First-principles data

v2-sregTM run on Sc2SiTe (R-3m), -1% biaxial strain in the (10-10) plane finished: density of states within about 0.2 eV of the Fermi level = 0.185 states/eV per atom, mean Fermi velocity = 5.615 10⁵ m/s
HSE06 run on FeB-type HfSi (Pnma) finished: density of states within about 0.2 eV of the Fermi level = 0.170 states/eV per atom
HSE06 run on BaZnAlSi₂ (I-4m2, #119) finished: density of states within about 0.2 eV of the Fermi level = 0.327 states/eV per atom
LDA run on V₄CrFe (P4/mmm, #123), -1% isotropic strain within the (001) plane finished: density of states within about 0.2 eV of the Fermi level = 0.637 states/eV per atom, energy relative to the unstrained cell = 3.563 meV/atom, mean in-plane stress, positive in tension = -4.810 GPa
HSE06 run on Hf2PtAu (Cmmm) finished: density of states within about 0.2 eV of the Fermi level = 0.657 states/eV per atom, mean Fermi velocity = 5.288 10⁵ m/s
HSE06 run on PbTe₃ (P4/mmm, #123) (remark: doubtful: the k-mesh, or the interpolation on it, may be too coarse) finished: density of states within about 0.2 eV of the Fermi level = 0.318 states/eV per atom, mean Fermi velocity = 14.24 10⁵ m/s
LDA run on ScAlGa (I4/mmm, #139) finished: density of states within about 0.2 eV of the Fermi level = 0.494 states/eV per atom
HSEsol run on Hf₃TaCN₃ (Pmmm, #47) finished: density of states within about 0.2 eV of the Fermi level = 0.244 states/eV per atom
mBEEF run on GeHf₂SiSb₂ (P-4m2, #115) finished: density of states within about 0.2 eV of the Fermi level = 0.320 states/eV per atom
r2SCAN+rVV10 run on MgTaN₂ (I4₁/amd, #141) finished: density of states within about 0.2 eV of the Fermi level = 0.201 states/eV per atom
LDA run on Ti₃Au (P4/mmm, #123), in the Ti₃Cu lattice finished: density of states within about 0.2 eV of the Fermi level = 0.912 states/eV per atom, mean Fermi velocity = 2.197 10⁵ m/s
PBEsol run on ScTiNi2 (P4/mmm) finished: density of states within about 0.2 eV of the Fermi level = 0.978 states/eV per atom, mean Fermi velocity = 3.249 10⁵ m/s, Drude plasma energy (mean over directions) = 4.973 eV, Drude plasma energy (in the basal plane) = 5.433 eV, Drude plasma energy (along c) = 3.894 eV, resistivity times mean free path, ρλ (mean over directions) = 7.558 10⁻¹⁶ Ω m²
BEEF-vdW run on Rh3PtAl4 (Pmmm) finished: density of states within about 0.2 eV of the Fermi level = 0.290 states/eV per atom
BLYP run on SnCd₄Se₂Te₃ (R3m, #160) finished: density of states within about 0.2 eV of the Fermi level = 0.145 states/eV per atom
N12 run on rock-salt TaC (Fm-3m, #225), ε_biax = +1.6% in the (110) plane, all other strains zero finished: density of states within about 0.2 eV of the Fermi level = 0.315 states/eV per atom, mean Fermi velocity = 9.407 10⁵ m/s, Drude plasma energy (mean over directions) = 8.168 eV, resistivity times mean free path, ρλ (mean over directions) = 7.087 10⁻¹⁶ Ω m², energy relative to the unstrained cell = 13.62 meV/atom, mean in-plane stress, positive in tension = 12.84 GPa [measured: unstrained TaC (Fm-3m): plasma energy 7.9 eV (fit to optical phase data)]
r2SCAN run on Ti₃Zn₂Ga (Cmmm, #65) finished: density of states within about 0.2 eV of the Fermi level = 0.864 states/eV per atom